In the lab, C10H2Cl2O2S2 (P21/c) shows a volume of 14.55 Å³/atom (100 K, diffraction). Within rVV10, C10H2Cl2O2S2 [P21/c] is found to have a V/N of 13.8 Å^3/atom.
Within HSE, GaScRbF7 [Immm] is found to have a median optical excitation energy of 15.96 eV.
Within optPBE-vdW, LaRu2Si [Cmcm] (at 4 GPa) is found to have a near-Fermi-level density of states (DOS, window half-width ≈ 0.2 eV) of 0.647 states/eV per atom.
Within HSE06@PBE, AuNaO2 [Cmcm] is found to have a calculated energy gap of 2.79 eV.